MoW2S6 (space group Cm) was studied in PBE+D3(BJ), where its V/N equals 17.3 A^3/atom.
Within MACE-MPA-0 (machine-learned potential), B6P5N (space group Cm) is found to have a B_0 of 153 GPa.
Within LDA, the (100) surface of YZnAsO (space group P4/nmm) (7.9 Å film) is found to have a conduction band minimum below the vacuum level of 2.55 eV.
Within PBE, Fe2Co2PtNi (space group P4/mmm) is found to have a B_0 of 197 GPa.
Within PBEsol+D3, a neutral H interstitial in MgCdZn2O4 (space group Pm) (32-atom cell, from the pure elements) (remark: doubtful: it includes the strain energy of another functional's geometry) is found to have a ΔE_f of 0.16 eV.
NaCl-type GdS(110) surface (5.9 Å slab) was studied in r2SCAN (remark: not the ground state), where its computed energy band gap equals 0.00 eV.
Within revPBE, α-SnS(010) surface (8.1 Å slab) (remark: doubtful: it includes the strain energy of another functional's geometry) is found to have an E_surf of 0.22 J/m².
A neutral V_Sn center (site 1 of 3) in Ag12Sn3Sb (space group Pmm2) (32-atom host supercell, chemical potentials taken from the elemental phases) was studied in PBEsol (remark: doubtful), where its ΔE_f equals 1.46 eV.
Experiment gives bulk KNi2Se2 (I4/mmm) a band gap of 0 eV (a metal, no gap). Within r2SCAN, KNi2Se2(100) surface (space group I4/mmm) (3.9 Å slab) is found to have a computed energy band gap of 0.00 eV.
Within PBE0@PBE, KIF4 (space group Fmmm) is found to have a computed widest gap in the density of states around E_F of 5.236 eV and a computed gap between the highest occupied and lowest unoccupied levels of 5.236 eV.
An atomically thin sheet of As (space group Cmce) (N = 3 layers) was studied in LDA (VWN), where its average DOS within approximately ±0.2 eV of the Fermi level equals 0.080 states/eV per atom.
Sn3SiGe8 (space group P31m) was studied in MACE-MPA-0 (machine-learned potential), where its ΔH_f equals 0.05 eV per atom.
AlBN2 (space group P3m1) was studied in HSE06, where its computed widest gap in the density of states around E_F equals 5.497 eV and its computed gap between the highest occupied and lowest unoccupied levels equals 5.497 eV.
Within r2SCAN, L12 TiCo3(111) surface (space group Pm-3m) (4.1 Å slab) (remark: doubtful: it includes the strain energy of another functional's geometry) is found to have an E_surf of 2.43 J/m².
TaNbCN (space group P-6) was studied in PBEsol, where its B_0 equals 292 GPa.
An Al_Cd center in CdIn2O4 (space group I41/amd) (1 of 4 replaced) was studied in optB88-vdW (remark: doubtful: it includes the strain energy of another functional's geometry), where its energy of substitution equals -3.24 eV.
The (11-20) surface of GeSi3 (space group P3m1) (3.9 Å film, hydrogen-capped) was studied in PBE, where its conduction band minimum below the vacuum level equals 2.47 eV.
Within MACE-MPA-0 (machine-learned potential), gamma-TiAl(110) surface (space group P4/mmm) (11.9 Å slab) is found to have an E_surf of 1.63 J/m².
Within r2SCAN, a neutral V_Se center (next to 3 Hf, 3 Se and 1 Zr) in HfZrSe4 (space group R-3m) (24 atoms per supercell) is found to have an average DOS within approximately ±0.4 eV of the Fermi level of 0.366 states/eV per atom.
Within PBE+D3(BJ), an atomically thin sheet of MnBiInTe4 (space group R3m) (N = 2 layers) (remark: doubtful) is found to have a work function Φ of 4.93 eV.
K3Ag6Nb2PS12 (space group I222) was studied in HSE06@PBE, where its computed energy band gap equals 2.19 eV.
Within r2SCAN, TiGeSi (space group Imm2) is found to have an average DOS within approximately ±0.4 eV of the Fermi level of 0.491 states/eV per atom.
InGa2Al3P6 (space group Cm) was studied in HSE06@PBE, where its computed widest gap in the density of states around E_F equals 2.179 eV and its computed gap between the highest occupied and lowest unoccupied levels equals 2.179 eV.
When GaS (P63/mmc) is measured, the volume is 21.57 Å³/atom (diffraction). hexagonal GaS was studied in PET-OMAD-S+D3(BJ) (machine-learned potential), where its V/N equals 20.2 A^3/atom.
Within PET-OMAD-S (machine-learned potential), B substituting for Si (site 4 of 4) in SnSi4Ge5 (space group Cm) (1 in 12) is found to have an energy of substitution of 0.78 eV.
orthorhombic FeB4(010) surface (7.9 Å slab) was studied in MACE-MPA-0 (machine-learned potential), where its E_surf equals 3.09 J/m².
Within SevenNet-l3i5+D3(BJ) (machine-learned potential), a Hg_Al center in Sc3InAlN5 (space group R3m) (1 of 4 replaced) is found to have an energy of substitution of 5.58 eV.
Within PBE+D3(BJ), a (111)-oriented surface of auricupride (AuCu3) (4.4 Å slab) is found to have a work function Φ of 4.95 eV.
The (11-20) surface of GaInSb2 (space group P3m1) (6.8 Å film) was studied in PBE, where its E_surf equals 0.34 J/m².
A Br_Se center in Zr2As3Se (space group P4mm) (1 of 4 replaced) was studied in r2SCAN, where its average DOS within approximately ±0.4 eV of the Fermi level equals 0.247 states/eV per atom.
InAl3As4 (space group Cc) was studied in PBE+D3(BJ), where its electron effective mass m* equals 0.09 mₑ.
Within PBE, monoclinic ZrO2(010) surface (7.9 Å slab) is found to have a valence band maximum below the vacuum level of 3.69 eV.